Simulation summary

CaBa₃ [Pm-3m] by GGA-PBEsol => mass per unit volume 3.461 g cm⁻³, mean NN distance 4.249 Å, cell length a 6.008 Å, average nearest-neighbor distance at the 12-coordinate Ba site 4.249 Å
CsCl-type PdMg by GGA-PBEsol => mass per unit volume 6.979 g cm⁻³, mean NN distance 2.724 Å, cell length a 3.145 Å, average nearest-neighbor distance at the 8-coordinate Mg site 2.724 Å [expt.: a = 3.16 Å (diffraction)]
CaCd₂As₂ [P-3m1] by GGA-PBEsol => mass per unit volume 5.857 g cm⁻³, mean NN distance 2.761 Å, cell length a 4.378 Å, c lattice constant 7.085 Å, average nearest-neighbor distance at the 7-coordinate As site 2.855 Å [expt.: density = 5.74 g/cm³ (CaAl2Si2 type, X-ray density, X-ray diffraction), a = 4.391, c = 7.184 Å]
Al₃PSb₂ [P3m1] by GGA-PBEsol => mass per unit volume 3.757 g cm⁻³, mean NN distance 2.516 Å, cell length a 4.194 Å, c lattice constant 10.31 Å, average nearest-neighbor distance at the 4-coordinate Sb site 2.626 Å
rocksalt zinc(II) sulfide [Fm-3m] by GGA-PBEsol => mass per unit volume 5.131 g cm⁻³, mean NN distance 2.508 Å, cell length a 5.015 Å, d_min(Zn–any atom) 2.508 Å [expt.: ZnS (phase not stated): density = 4.079 g/cm³ (300 K)]
LuTiRu₂ [Fm-3m] by GGA-PBEsol => mass per unit volume 11.14 g cm⁻³, mean NN distance 2.740 Å, cell length a 6.329 Å, mean Lu–neighbor distance (8 nearest neighbors) 2.740 Å, mean Ti–neighbor distance (8 nearest neighbors) 2.740 Å
α-nickel monosulfide by GGA-PBEsol => mass per unit volume 5.915 g cm⁻³, mean NN distance 2.340 Å, cell length a 3.405 Å, c lattice constant 5.074 Å, average nearest-neighbor distance at the 6-coordinate S site 2.340 Å [expt.: density = 5.5 g/cm³ (NiAs type), a = 3.42, c = 5.3 Å (β, B8)]
Sn2CuIn [P-6m2] by r²SCAN => mass per unit volume 7.317 g cm⁻³, mean NN distance 2.881 Å, cell length a 3.348 Å, c lattice constant 9.722 Å, average nearest-neighbor distance at the 12-coordinate Sn site 3.235 Å
CaGe [Cmcm] by GGA-PBEsol => mass per unit volume 3.897 g cm⁻³, mean NN distance 2.823 Å, cell length a 4.492 Å, unit-cell edge length b 10.75 Å, c lattice constant 3.980 Å, average nearest-neighbor distance at the 15-coordinate Ca site 3.486 Å [expt.: a = 4.57, b = 10.832, c = 3.998 Å (single crystal, 200 K, single-crystal X-ray diffraction, on the paper's own axes)]
A15 Nb₃In by r²SCAN => mass per unit volume 8.733 g cm⁻³, mean NN distance 2.733 Å, cell length a 5.309 Å, average nearest-neighbor distance at the 12-coordinate In site 2.968 Å [expt.: a = 5.3 Å (A15)]
wurtzite cadmium telluride by GGA-PBEsol => mass per unit volume 5.821 g cm⁻³, mean NN distance 2.811 Å, cell length a 4.585 Å, c lattice constant 7.521 Å, d_min(Cd–any atom) 2.811 Å [expt.: density = 5.9 g/cm³ (wurtzite, 300 K), a = 4.57, c = 7.47 Å]
Lu₂HfB₆ [R-3m] by GGA-PBEsol => mass per unit volume 10.47 g cm⁻³, mean NN distance 2.064 Å, cell length a 5.514 Å, c lattice constant 10.72 Å, mean Lu–neighbor distance (12 nearest neighbors) 2.566 Å, mean Hf–neighbor distance (12 nearest neighbors) 2.560 Å
bcc vanadium, under uniaxial strain of +0.5% in the [001] direction by GGA-PBEsol => mass per unit volume 6.519 g cm⁻³, mean NN distance 2.564 Å, d_min(V–first shell) 2.564 Å, maximum first-shell V–neighbour separation r_max 2.564 Å, average strain perpendicular to the loading direction -0.181 % [expt.: unstrained V (cubic, Im-3m): density = 5.96 g/cm³]
NaLi2Y3S6 [C2/m] by GGA-PBEsol => mass per unit volume 3.348 g cm⁻³, mean NN distance 2.703 Å, cell length a 6.743 Å, unit-cell edge length b 11.68 Å, c lattice constant 6.639 Å, lattice parameter β (conventional cell) 109.8 degrees
rock-salt BaTe [Fm-3m], +2% biaxial strain in the (001) plane by GGA-PBEsol => mass per unit volume 5.065 g cm⁻³, mean NN distance 3.459 Å, d_min(Ba–first shell) 3.459 Å, maximum first-shell Ba–neighbour separation r_max 3.543 Å, perpendicular strain ε⊥ along the (001) normal -0.440 % [expt.: unstrained BaTe (Fm-3m): density = 5.13 g/cm³ (298 K)]
AlWC₂ [P-6m2] by GGA-PBEsol => mass per unit volume 8.518 g cm⁻³, mean NN distance 2.022 Å, cell length a 3.502 Å, c lattice constant 4.310 Å, average nearest-neighbor distance at the 4-coordinate W site 2.055 Å
HfCu2In [Fm-3m] by GGA-PBEsol => mass per unit volume 11.11 g cm⁻³, mean NN distance 2.733 Å, cell length a 6.311 Å, average nearest-neighbor distance at the 8-coordinate Hf site 2.733 Å [expt.: a = 6.351 Å (single crystal, single-crystal X-ray diffraction)]
Ti2ZrC3 [P-3m1] by GGA-PBEsol => mass per unit volume 5.689 g cm⁻³, mean NN distance 2.197 Å, cell length a 3.136 Å, c lattice constant 7.640 Å, average nearest-neighbor distance at the 6-coordinate Ti site 2.180 Å
Sn₃Sb₂ [P-3m1] by GGA-PBEsol => mass per unit volume 6.674 g cm⁻³, mean NN distance 3.117 Å, cell length a 5.278 Å, c lattice constant 6.185 Å, d_avg (Sn site to first-shell neighbours) 3.238 Å
fcc copper, ε_biax = -0.8% in the (001) plane by GGA-PBEsol => mass per unit volume 9.376 g cm⁻³, mean NN distance 2.499 Å, d_min(Cu–first shell) 2.499 Å, maximum first-shell Cu–neighbour separation r_max 2.524 Å, perpendicular strain ε⊥ along the (001) normal 1.154 % [expt.: unstrained Cu (Fm-3m): density = 8960 kg/m³ (at STP)]
rock-salt HfC [Fm-3m] by GGA-PBEsol => mass per unit volume 12.94 g cm⁻³, mean NN distance 2.304 Å, cell length a 4.607 Å, mean Hf–neighbor distance (6 nearest neighbors) 2.304 Å [expt.: density = 12.7 g/cm³ (face-centred cubic, theoretical density), a = 4.638 Å]
ZrTi₃N₂ [Amm2] by GGA-PBEsol => mass per unit volume 5.616 g cm⁻³, mean NN distance 2.095 Å, cell length a 3.074 Å, unit-cell edge length b 6.947 Å, c lattice constant 7.277 Å, average nearest-neighbor distance at the 3-coordinate Zr site 2.223 Å
PdSiGe [I-4m2] by GGA-PBEsol => mass per unit volume 6.806 g cm⁻³, mean NN distance 2.596 Å, cell length a 3.643 Å, c lattice constant 7.617 Å, average nearest-neighbor distance at the 10-coordinate Si site 2.813 Å
CsCl-type LaIn [Pm-3m] by GGA-PBEsol => mass per unit volume 7.131 g cm⁻³, mean NN distance 3.373 Å, cell length a 3.895 Å, average nearest-neighbor distance at the 8-coordinate La site 3.373 Å [expt.: a = 3.985 Å (CsCl type, 298 K)]